First-principles data

1. Rh3Tl4 in R-3m: LDA reflectance at 589 nm 51.12 %, refractive index at 589 nm 2.983, k at 589 nm 2.923, refractive index at 193 nm 1.219, k at 193 nm 1.859
2. RbSnTe₂ in #140: LAK calculated VBM–CBM gap 0.0 eV
3. Ba₂AuSe₂Br in #166: r²SCAN formation energy per atom -1.7 eV per atom
4. Ta5Nb2 in I4/mmm: r²SCAN cell volume per atom 18 Å^3/atom
5. In₂GaAl₅N₈ in #8: r²SCAN lowest optical-branch frequency at the BZ center (negative for an imaginary mode) 93.35 cm⁻¹, average ε∞ 4.984, long-wavelength refractive index n∞ averaged over polarisation directions 2.232
6. Sc₂FeZn₄Ge₂ in #139, alternating spin-up and spin-down (110) planes: r²SCAN (remark: doubtful) energy difference E − E(FM start) 147.1 meV per Fe atom
7. antiperovskite Ca₃SnO in #221: HSE06 cell volume per atom 23 Å^3/atom; vs experiment: volume = 22.59 Å³/atom (diffraction)
8. YAuPb in #194: HSE12s+SOC lowest optical-branch frequency at the BZ center (negative for an imaginary mode) -96.73 cm⁻¹
9. Nb₄TiSe₈Te₂ in #156: r²SCAN+rVV10 calculated VBM–CBM gap 0.0 eV
10. wurtz-stannite Cu₂CdSiS₄, external pressure of 7.5 GPa: HSE06 cell volume per atom 18 Å^3/atom; vs experiment: Cu2CdSiS4 (Pmn21) at ambient pressure: volume = 19.24 Å³/atom (diffraction)
11. LaAu2GeSb in P4/nmm: WC cell volume per atom 23 Å^3/atom
12. LaSiBi2 in P4/mmm, on the lattice of LaGeBi2: r²SCAN elastic constant C44 24.70 GPa, νH 0.337, isotropic aggregate VP 3.108 km/s, isotropic aggregate VS 1.540 km/s, θD from elastic constants 168.8 K